When Sc2Zn3Ge3 (Pmmm) is calculated with HSE, the computed band gap is 0.00 eV.

When Cs2LiCdBr5 (Cmc21) is calculated with r2SCAN+rVV10, the computed band gap is 3.41 eV.

When Mg2(AsO4)F (No. 9) is calculated with HSE, the computed band gap is 6.04 eV.

We ran HSE on CdMnBr4 (No. 166) and found that its computed band gap is 3.91 eV.

When Ba2FeO4 (No. 62) is calculated with r2SCAN+U, the computed band gap is 1.19 eV.

When Cs2MnTiS4 (No. 70) is calculated with HSE, the computed band gap is 2.28 eV.

When yttrium chromate(VI) (No. 2) is calculated with HSE, the computed band gap is 3.30 eV.

When Tl2Ni3Se4 (Fmmm) is calculated with HSE, the computed band gap is 0.93 eV.

When barium orthoborate (No. 167) is calculated with HSE, the computed band gap is 6.02 eV.

We ran r2SCAN+rVV10 on NaTlOsBr6 (No. 163) and found that its computed band gap is 0.40 eV.

We ran r2SCAN+rVV10 on Rb2GeCl4F2 (C2/m) and found that its computed band gap is 3.54 eV.

When LiNb3O8 (Cm) is calculated with HSE, the computed band gap is 3.85 eV. When LiNb3O8 (P21/c) is measured, the band gap is 3.76 eV (powder, diffuse reflectance).

We ran r²SCAN on HfPt12Sn3 (P4/mmm) and found that its computed band gap is 0.00 eV.

We ran HSE on YNbIr2Sb2 (No. 31) and found that its computed band gap is 1.21 eV.

We ran HSE on RbCuMoBr6 (No. 5) and found that its computed band gap is 1.49 eV.

We ran HSE on SiCCl3F3 (No. 12) and found that its computed band gap is 7.72 eV.

When NbAsPCl13 (Cmc21) is calculated with HSE, the computed band gap is 3.35 eV.

When C14H16N8O4Pt (No. 2) is calculated with HSE, the computed band gap is 3.38 eV.

We ran HSE on LaAlF6 (Fm-3m) and found that its computed band gap is 9.27 eV.

We ran HSE on Cs2Zn3AcF12 (No. 166) and found that its computed band gap is 0.00 eV.

We ran HSE on cubic strontium hafnate (No. 221) and found that its computed band gap is 5.36 eV. In the lab, SrHfO3 (Pm-3m) shows a band gap of 6.1 eV (cubic perovskite).

We ran HSE on K2SrBe2Cl8 (R-3m) and found that its computed band gap is 6.47 eV.

When TiP2O6F2 (No. 164) is calculated with HSE, the computed band gap is 4.08 eV.

We ran HSE on Rb2RhF5 (No. 123) and found that its computed band gap is 2.67 eV.

We ran r2SCAN+rVV10 on C10H10AuCl5N2 (No. 72) and found that its computed band gap is 1.81 eV.

We ran r²SCAN on Ca2Pd3AuGa4 (No. 115) and found that its computed band gap is 0.00 eV.

When Sc4NiIrCu2 (No. 166) is calculated with r²SCAN, the computed band gap is 0.00 eV.

When SrGd2F8 (C2/m) is calculated with HSE, the computed band gap is 9.20 eV.

We ran r2SCAN+rVV10 on Cd2PtI8 (No. 12) and found that its computed band gap is 1.20 eV.

When PbZr(BO3)2 (No. 167) is calculated with HSE, the computed band gap is 5.48 eV.

When Sc4MnGe8 (No. 25) is calculated with r²SCAN, the computed band gap is 0.00 eV.

When Li3Ca2TaS6 (No. 12) is calculated with HSE, the computed band gap is 2.25 eV.